Computed values

According to GLLB-SC, PbMg₂Se₂Te in Immm, no. 71 (+1.5% uniaxial deformation along [001]) has a hole effective mass (harmonic mean over directions) of 0.161 m_e.
According to DFT-r2SCAN, In2Ge2O7 in P43212 (on the lattice of Y2Ge2O7) has a static dielectric constant of 14.
At the DFT (LDA) level, CoV in Pm3̄m, no. 221 (ε = +1% along [110], all other strain components zero) shows a magnetic moment of 0.8 μB per atom.
According to DFT-PBEsol, CeSF in P4/nmm, no. 129 (biaxially strained by +1.5% in the (001) plane) has a calculated band gap Eg of 0.0 eV. Experimentally, unstrained CeSF (tetragonal, PbFCl type, P4/nmm) has an optical gap of 2.3 eV (diffuse reflectance).
At the DFT-HSE06 level, TiPt₂Al₅ in P2/m, no. 10 shows a V/N of 15 Å³ per atom.
At the DFT-PBEsol level, ZnO in P3m1, no. 156 (biaxially strained by +2.4% in the (0001) plane) shows a calculated smallest direct gap of 0.639 eV. In the lab, unstrained ZnO (wurtzite, P63mc) shows a band gap of 3.38 eV.
At the DFT-HSE06 level, Sr₄TeSe₃ in I4/mmm, no. 139 shows a calculated band gap Eg of 2.9 eV.
At the DFT-r2SCAN level, LaMn2SiN in Cmcm shows a lattice constant a of 3.873 Å, a unit cell dimension b of 11.40 Å, a c of 7.270 Å, a density of 6.019 g cm⁻³ and an avg. NN distance rNN of 2.196 Å.
At the DFT-PBEsol level, WNi3 in Pmmn shows a Debye temperature (elastic) of 427.1 K.
According to Stillinger-Weber (force field), CdHgZn₂S₄ in I4̄2m, no. 121 has a V/N of 22 Å³ per atom.
According to SCAN+rVV10, LaLu₂TaO₇ in Cmcm, no. 63 (remark: doubtful) has a me* of 1.12 m_e.
At the DFT-r2SCAN level, Cs2H2SSe in P-1 (P-1 order with 100% unlike pairs) shows a formation energy from the elements of -0.9 eV/atom.
According to r2SCAN+D3(BJ), InB₇P₆As₂ in P3m1, no. 156 (biaxially strained by +0.8% in the (0001) plane) has an ε⊥ (normal to the (0001) plane) of -0.097 %.
According to SevenNet-0 (machine-learned potential), Mg₃Sc₄Al in P4/mmm, no. 123 has a frequency of the lowest Γ-point optical mode (negative values denote imaginary frequencies) of 74.01 cm^-1.
At the SevenNet-0 (machine-learned potential) level, LiAlSe₂ in I4̄2d, no. 122 shows a V/N of 24 Å³ per atom.
According to HLE17, C₂H₈FN₄O₄P in Cc, no. 9 (P = 4.5 GPa) has a calculated band gap Eg of 5.4 eV.
According to GLLB-SC, SnMg2F6 in P-62m (+0.5% uniaxial strain along [0001]) has a calculated band gap Eg of 6.6 eV.
At the DFT (LDA) level, rock-salt InAs (P = 1 GPa) shows a density of states within about 0.2 eV of the Fermi energy of 0.532 states/eV per atom and an average band velocity magnitude at EF of 8.961 10⁵ m/s.
At the PET-MAD-S 1.6+D3(BJ) (machine-learned potential) level, AtIBr₂ in Cmc2₁, no. 36 (remark: doubtful: it relaxed to a cell whose proportions differ from the given one's by over 8%) shows a formation energy from the elements of -0.4 eV/atom.
At the SOGGA11 level, Fe₂CrMn in Fm3̄m, no. 225 shows a bulk modulus of 173 GPa.
According to DFT-r2SCAN, Cd₄SnSe₂Te₃ in R3m, no. 160 has a V/N of 27 Å³ per atom.
At the LAK level, CrPtAl in P6₃/mmc, no. 194 (remark: not the ground state) shows a V/N of 15 Å³ per atom.
According to DFT-PBEsol, SrIrRu in Imma, no. 74 has a Debye temperature (elastic) of 239.4 K.
At the PET-MAD-S 1.6 (machine-learned potential) level, Pt₂Zn₄GaSi in P6̄, no. 174 shows a bulk modulus of 125 GPa.